DFT results

lead zirconate titanate 50/50 (Pb2ZrTiO6) (P4mm, no. 99) was studied in PBE, where its hole conductivity effective mass (directional harmonic mean) equals 0.572 m_0.

MoAl2 (I4/mmm) was studied in PET-MAD-S 1.6 (machine-learned potential) (remark: without LO-TO splitting), where its ω_max(Γ) equals 328 cm^-1.

ZnAgMgGe (F-43m, no. 216) (at the lattice parameters of MgAgZnSn) was studied in PBE, where its mean density of states in a window of roughly ±0.2 eV centred on EF equals 0.480 states/eV per atom and its mean Fermi speed equals 9.699 10⁵ m/s.

WTiCu2O6 (R3, no. 146) (under 6 GPa) was studied in PBEsol, where its unit cell dimension a equals 5.059 Å, its c-axis length equals 13.80 Å, its ρ equals 7.406 g/cm³, its mean nearest-neighbour distance equals 1.903 Å and its ⟨dNN⟩ (Cu site, 6-fold coordination) equals 2.134 Å.

Within MACE-MPA-0 (machine-learned potential), VZrSi2 (Pmc21, no. 26) is found to have a cell volume per atom of 15.8 Å3/atom.

A15 AuTa3 (Pm-3n, no. 223) ((110) in-plane biaxial strain of +3%, no out-of-plane cell relaxation) was studied in EAM (force field), where its energy relative to the unstrained structure equals 41.09 meV per atom and its average in-plane stress (σxx + σyy)/2 (tensile > 0) equals 11.19 GPa.

ZnCd5S3Se3 (P3m1, no. 156) ((0001) in-plane biaxial strain of -1%) was studied in LDA, where its cell volume per atom equals 24.1 Å3/atom.

In2GaAlS6 (P-6m2) (at 1 GPa) was studied in revPBE+D3(BJ), where its hole conductivity effective mass (directional harmonic mean) equals 0.830 m_0.

Within PBEsol, VRh3 (Pm-3m) is found to have a cell volume per atom of 13.2 Å3/atom. When it is measured, the volume is 13.66 Å³/atom (diffraction).

Within PBE, MgPb (Pmma) (remark: doubtful) is found to have a mean density of states in a window of roughly ±0.2 eV centred on EF of 0.403 states/eV per atom.

Within PBEsol, GaYSc2As4 (Pmmm, no. 47) (under 5 GPa) is found to have a mean density of states in a window of roughly ±0.2 eV centred on EF of 0.215 states/eV per atom.

triiron silicide (Fe3Si) (Fm-3m, no. 225) was studied in PBEsol (remark: doubtful), where its mean density of states in a window of roughly ±0.2 eV centred on EF equals 0.836 states/eV per atom and its spin polarization around the Fermi energy equals 5.07 %.

RuTiCa2O6 (P4/mmm, no. 123) was studied in PBE (remark: doubtful), where its maximum site-projected spin moment equals 0.486 Bohr magnetons.

Within r²SCAN, Ni2GeSi (P21/m, no. 11) is found to have a mean density of states in a window of roughly ±0.2 eV centred on EF of 0.270 states/eV per atom.

Pd2PtIrSi4 (Pm, no. 6) was studied in BLYP, where its formation energy equals -0.48 eV/atom.

Within PBEsol+SOC, a two-dimensional crystal of Nb2S3Se (remark: doubtful) is found to have a vacuum work function of 5.88 eV.

Within PBE, Ta3SbO10 (Pmm2) (remark: doubtful) is found to have a computed band-gap energy of 0.87 eV.

Bi5Sb3Se12 (Pm, no. 6) was studied in PW91 (remark: doubtful: it includes the strain energy of another functional's geometry), where its formation energy equals -0.32 eV/atom.

Within HSE06@PBE, a two-dimensional crystal of molybdenum dioxydibromide (MoO2Br2) (in-plane εxx = εyy = +0.5%) is found to have a conduction band minimum below the vacuum level of 4.98 eV.

Within EAM (force field), Al5W (P6322, no. 182) is found to have a cell volume per atom of 16.9 Å3/atom.

Within EAM (force field), Ni4PdCoFe2 (C2/m, no. 12) (+1.5% [010] uniaxial strain) is found to have a cell volume per atom of 11.8 Å3/atom.

Within r²SCAN, Pt2MoTa (Pmm2, no. 25) (at the lattice parameters of WMoPt2) is found to have a mean nearest-neighbour distance of 2.733 Å and a ⟨dNN⟩ (Ta site, 12-fold coordination) of 2.785 Å.

Within revPBE+D3(BJ), BiAuS2 (Amm2, no. 38) is found to have a mean density of states in a window of roughly ±0.2 eV centred on EF of 0.207 states/eV per atom and a mean Fermi speed of 8.054 10⁵ m/s.

Within PET-OMat-S (machine-learned potential), anti-CdCl2-type Cs2O (R-3m) (-1% biaxial strain in the (0001) plane) is found to have a cell volume per atom of 35.8 Å3/atom. In the lab, unstrained Cs2O (R-3m) shows a volume of 33.10 Å³/atom (diffraction).

AlPbGeH (P3m1, no. 156) was studied in PBEsol, where its cell volume per atom equals 18.3 Å3/atom.

Within PET-MAD-S 1.6+D3(BJ) (machine-learned potential), ScInN2 (C2/m) is found to have a Voigt–Reuss–Hill shear modulus of 125.0 GPa, a VRH-averaged elastic modulus E of 310.2 GPa, a Poisson's ratio (Voigt–Reuss–Hill average) of 0.240, a polycrystalline longitudinal elastic wave velocity vl of 7.447 km/s, an aggregate shear-wave velocity VS of 4.354 km/s and a Debye temperature from elastic wave velocities of 631.0 K.

Ti3HfSi4 (Pm, no. 6) was studied in LDA, where its formation energy equals -0.87 eV/atom.

Within revPBE, NiFeB8 (C2/m, no. 12) is found to have a net magnetic moment μ of 0.08 μB per atom.

Cd4Al6O12S (I-43m) was studied in PW91, where its electron effective mass m* equals 0.38 m_0.

Within PBE, B2 ruthenium monoaluminide is found to have an elastic constant C44 of 124.3 GPa, a Poisson's ratio (Voigt–Reuss–Hill average) of 0.277, a polycrystalline longitudinal elastic wave velocity vl of 6.634 km/s, an aggregate shear-wave velocity VS of 3.683 km/s and a Debye temperature from elastic wave velocities of 512.1 K. Experimentally, it has a Poisson's ratio of 0.28 (polycrystal, experimental column of Table 8).

SnV5La3O14 (C2, no. 5) was studied in PBE+U, where its net magnetic moment μ equals 0.09 μB per atom.

Within PET-MAD-S 1.6 (machine-learned potential), titanium(IV) oxide-B (-0.75% [010] uniaxial strain) is found to have a cell volume per atom of 11.8 Å3/atom. Experiment gives unstrained TiO2 (P42/mnm) a volume of 10.40 Å³/atom (diffraction).